Simulation summary

- Na2LiBi in R3m, rhombohedral: r2SCAN+rVV10 heat of formation -0.48 eV per atom
- Hf2NbHS6 in R3m, rhombohedral: r2SCAN+D4 heat of formation -1.44 eV per atom
- NaTl2NbTe4 in I-42m, tetragonal: r2SCAN+rVV10 heat of formation -0.51 eV per atom
- double perovskite Cs2AgAsCl6: hybrid DFT (HSE06) heat of formation -1.29 eV per atom
- TlAsTe2 in R-3m, rhombohedral: DFT (r2SCAN) heat of formation -0.12 eV per atom
- rutile CrO2 in P42/mnm: r2SCAN+U heat of formation -2.08 eV per atom; vs experiment: formation enthalpy = -598 kJ/mol (298 K)
- B1 MnO: DFT (r2SCAN) heat of formation -1.87 eV per atom; vs experiment: formation enthalpy = -385.22 kJ/mol (manganosite, 298 K, calorimetry)
- Li3LaBi2 in P-3m1, trigonal: r2SCAN+rVV10 heat of formation -0.88 eV per atom
- K2LiAlH3F3 in R-3m, rhombohedral: r2SCAN+rVV10 heat of formation -1.96 eV per atom
- CsAuH3 in I4/mmm, tetragonal: r2SCAN+rVV10 heat of formation -0.26 eV per atom
- CaHgOCl2 in P21/m, monoclinic: r2SCAN+rVV10 heat of formation -1.89 eV per atom
- KBeB3N4 in P1, triclinic: DFT (r2SCAN) heat of formation -1.24 eV per atom
- montroydite (HgO): DFT (r2SCAN) heat of formation -0.40 eV per atom; vs experiment: formation enthalpy = -21.62 kcal/mol (yellow form)
- KNa2B3O6 in P1: DFT (r2SCAN) heat of formation -2.42 eV per atom
- GeICl in P3m1, trigonal: r2SCAN+rVV10 heat of formation -0.58 eV per atom
- YCuSi in P63/mmc, hexagonal: r2SCAN+rVV10 heat of formation -0.74 eV per atom
- PaRhGa2 in Cmcm, orthorhombic: DFT-PBE heat of formation -0.65 eV per atom
- ordered ZnSn0.5Ge0.5N2 in Pmn21, orthorhombic: DFT (r2SCAN) heat of formation -0.20 eV per atom
- K in P63/mmc, hexagonal: r2SCAN+rVV10 heat of formation 0.00 eV per atom
- trirutile MgSb2O6: DFT (r2SCAN) heat of formation -1.95 eV per atom; vs experiment: formation enthalpy = -1733 kJ/mol (at 298 K, from the Gibbs energy and entropy)
- ZrTcAs in P-62m, hexagonal: DFT (r2SCAN) heat of formation -0.89 eV per atom
- CsIF2 in P4/mmm: r2SCAN+rVV10 heat of formation -2.00 eV per atom
- Li2ZnO2 in P-3m1, no spin: DFT (r2SCAN) heat of formation -1.81 eV per atom
- BaBiO2Cl in Cmcm: r2SCAN+rVV10 heat of formation -2.31 eV per atom
- YSeI in Pmmn, orthorhombic: rev-vdW-DF2 heat of formation -1.73 eV per atom
- CaNiAl4 in Cmcm, orthorhombic: DFT (r2SCAN) heat of formation -0.43 eV per atom
- NOClF4 in I4/m: r2SCAN+D4 heat of formation -0.64 eV per atom
- Na2TlAgBr4 in P4/mmm, tetragonal: optB86b-vdW heat of formation -1.03 eV per atom
- Sr2TiGeO6 in P4/mmm, tetragonal: DFT (r2SCAN) heat of formation -2.97 eV per atom
- NiSi4 in R-3m, rhombohedral: DFT (r2SCAN) heat of formation -0.11 eV per atom
- MgAl2S4 in R-3m, rhombohedral: r2SCAN+rVV10 heat of formation -1.38 eV per atom
- AgBiBr4 in Imma, orthorhombic: r2SCAN+rVV10 heat of formation -0.67 eV per atom